First-principles data

ordered Ba$_{0.5}$Sr$_{0.5}$Hf$_{0.5}$Ti$_{0.5}$O$_{3}$ (space group Pmm2) by DFT-LDA (remark: doubtful: it includes the strain energy of another functional's geometry) -> formation energy -3.6 eV/atom
AlScIn$_{2}$O$_{4}$ (space group P$\bar{3}$m1) by SevenNet-0 (machine-learned potential) -> formation energy -2.2 eV/atom
InBN$_{2}$ (space group P$\bar{6}$m2) by rev-vdW-DF2 -> formation energy 1.0 eV/atom
NbTaC2 (space group P4/mmm) by PW91 -> formation energy -0.7 eV/atom
CuMnTe2 (space group R-3m) by DFT (PBE) -> formation energy 0.0 eV/atom
Fe$_{3}$Na$_{3}$GeO$_{8}$ (space group P2/m) by DFT (PBEsol) -> formation energy -1.5 eV/atom
AlLu$_{4}$LiTe$_{8}$ (space group F$\bar{4}$3m) by revTPSS (remark: doubtful: it includes the strain energy of another functional's geometry) -> formation energy -1.2 eV/atom
SnNiCu$_{2}$ (space group Fm$\bar{3}$m) by DFT (PBEsol) -> formation energy 0.0 eV/atom; vs experiment: SnNiCu2 (alloy, Fm-3m): formation enthalpy -56.39 kJ/mol (298 K, tin solution drop calorimetry)